GGA-PBEsol predicts that trigonal GaAl₂As₂Sb(11-20) surface [P3m1] (8.3 Å slab) has an ionisation energy of 5.03 eV.
r²SCAN gives orthorhombic PtNiSi₂(010) surface [Pmn2₁] (10.8 Å slab) an average DOS within approximately ±0.2 eV of the Fermi level of 0.301 states/eV per atom.
HSE06@PBE gives the (11-20) surface of AgAlO2 [P63/mmc] (5.8 Å film) an electron affinity χ of 3.46 eV.
r²SCAN gives In substituting for Si (site 5 of 5) in SiSn [Cm] (1 in 15) (remark: doubtful) a calculated width of the largest electronic gap close to EF of 0.229 eV.
PBE+D3(BJ) gives a neutral As-on-Ga antisite defect (AsGa) (site 1 of 2) in orthorhombic ordered Ga₀.₇₅Al₀.₂₅As [Amm2] (32-atom simulation cell, with respect to the elemental phases) (remark: doubtful: it includes the strain energy of another functional's geometry) a ΔEf of 1.87 eV.
SevenNet-0 (machine-learned potential) gives orthorhombic IrMoO₅ [Amm2] a lowest ω_opt(Γ) (< 0 if imaginary) of 81.81 cm^-1.
r²SCAN predicts that BaSr3Sn4O12 [P-42m] has a calculated energy band gap of 1.96 eV.
rev-vdW-DF2 gives trigonal In₂AlGaTe₄ [P3m1] a cell volume per atom of 33.6 Å^3/atom.
r2SCAN+D3(BJ) predicts that a sheet of CdI2-type MgI2 [P-3m1] (1 layer) has an electron affinity χ of 2.46 eV.
r²SCAN predicts that orthorhombic TaTi₃Si₄ [Pmmm] has a formation energy per atom of -0.45 eV per atom.
GGA-PBEsol predicts that the (100) surface of Ge3C [P-4m2] (12.7 Å film) has an electron work function of 4.44 eV.
PBE+D3 gives triclinic Li₂BaSrB₆S₁₂ [P1] an effective mass of electrons of 1.83 m0.
GGA-PBE gives tetragonal NbMnN(110) surface [I4₁md] (6.0 Å slab) a calculated energy band gap of 0.00 eV.
GGA-PBE gives a (010) thin film of TiRe (thickness ≈ 9 Å, indexed as {110} in the underlying cubic cell, Nb substituted for the outermost Ti) an average DOS within approximately ±0.2 eV of the Fermi level of 0.796 states/eV per atom.
PET-OMAD-S (machine-learned potential) gives tetragonal ordered Hf₀.₅Zr₀.₅N(110) surface [P4/mmm] (4.6 Å slab) a surface energy γ of 1.45 J/m^2.
In experiments on In0.25Ga0.75N (alloy, wurtzite, P63mc), the band gap is 2.71 eV (film, spectroscopic ellipsometry). HSE06@PBE gives Ga3InN4 [Pmc21] a calculated energy band gap of 1.96 eV.